DFT results

crystal; space group; lab value; functional; result
GaInTe3; Cmc2_1, no. 36; -; r2SCAN+D3(BJ); "lattice constant a 4.232 Å; lattice constant b 21.87 Å; lattice constant c 6.963 Å; density 5.848 g/cm³; mean distance to the nearest neighbour 2.675 Å; shortest distance from Te to its first shell of neighbours 2.585 Å"
inverse perovskite InNTi3; -; a = 4.19 Å (perovskite), density 6.15 g/cm³ (cubic, X-ray density); r2SCAN; "lattice constant a 4.182 Å; density 6.186 g/cm³; mean distance to the nearest neighbour 2.264 Å; mean distance from In to its 12 nearest neighbours 2.957 Å"
MnRu2Ga; R-3m; -; PBEsol; "lattice constant a 4.184 Å; lattice constant c 10.22 Å; density 10.51 g/cm³; mean distance to the nearest neighbour 2.555 Å"
Cu2Al3; P-3m1; a = 4.106, c = 5.094 Å (powder); r2SCAN; "lattice constant a 4.101 Å; lattice constant c 4.991 Å; density 4.751 g/cm³; mean distance to the nearest neighbour 2.456 Å; shortest distance from Cu to its first shell of neighbours 2.446 Å; longest distance from Cu to its first shell of neighbours 2.856 Å"